Simulation summary

Crystal, Space group, Case, Method, Remark, Top optical phonon [cm⁻¹], measured
Al₆RhTi, "P4/mmm, No. 123", -, DFT-PBEsol, without LO-TO splitting, 364, -
NiCoHfSi₂, "I4̄m2, No. 119", -, DFT (r2SCAN), without LO-TO splitting, 520, -
CuO, F-43m, -, hybrid DFT (HSE06), without LO-TO splitting, 245, "CuO (monoclinic tenorite, C2/c): highest zone-centre phonon = 633.5 cm⁻¹ (powder, in situ Raman)"
ordered Sr₀.₅Ca₀.₅CdSn, "P3m1, No. 156", -, DFT (r2SCAN), without LO-TO splitting, 178, -
MgCa, "Pm3̄m, No. 221", -, DFT-PBEsol, without LO-TO splitting, 206, -
TiSSe, "P2₁/m, No. 11", -, r²SCAN+rVV10, without LO-TO splitting, 360, -
ordered Ga₀.₇₅Al₀.₂₅As₀.₇₅Sb₀.₂₅, "R3m, No. 160", "[0001], [11̄00] shear strain component = +1.2%", GFN1-xTB (tight binding), without LO-TO splitting, 324, -
Hf4AlC2As, P-6m2, -, MACE-MPA-0 (machine-learned potential), without LO-TO splitting, 437, -
Sn₃PtBa, "I4mm, No. 107", -, DFT-PBEsol, without LO-TO splitting, 175, -
ordered In₀.₇₅Ga₀.₂₅As₀.₇₅Sb₀.₂₅, "Pm, No. 6", -, DFT-PBEsol, without LO-TO splitting, 224, -
AlLiS₂, "P4̄m2, No. 115", -, PET-MAD-S 1.6+D3(BJ) (machine-learned potential), without LO-TO splitting, 495, -
BaMgAl, I4/mmm, +1% uniaxial strain along [110], DFT-PBEsol, without LO-TO splitting, 292, -
PdAuAgCu, P4mm, -, DFT-PBEsol, without LO-TO splitting, 222, -
Mg2ZnHgS4, P-42m, -, DFT-PBEsol, without LO-TO splitting, 350, -
CuNbHf, "P4/nmm, No. 129", in the HfMoCu lattice, hybrid DFT (HSE06), "doubtful: the k-mesh, or the interpolation on it, may be too coarse; without LO-TO splitting", 222, -
Mg₂B, "P3̄m1, No. 164", -, DFT-PBEsol, without LO-TO splitting, 760, -
GaRhFeZr, "F4̄3m, No. 216", (001)-plane biaxial strain: +1.5%, DFT-PBEsol, without LO-TO splitting, 225, -
Ga₂S₂Se, "Cc, No. 9", -, DFT (r2SCAN), without LO-TO splitting, 397, -
Ca₂CN₂I₂, "C2/m, No. 12", -, DFT-PBEsol, without LO-TO splitting, 2062, -
AuPt₂Mg₃, "P4/mmm, No. 123", (110)-plane biaxial strain: -0.75%, DFT (r2SCAN), without LO-TO splitting, 322, -
ZrIrAl, P63/mmc, -, DFT-PBEsol, without LO-TO splitting, 344, -
BiGaMg, "F4̄3m, No. 216", -, DFT (LDA), without LO-TO splitting, 216, -
Ag₂Ta, "Cmcm, No. 63", -, DFT-PBEsol, without LO-TO splitting, 185, -
ICl₃, "P1̄, No. 2", under 6 GPa pressure, rVV10, without LO-TO splitting, 341, -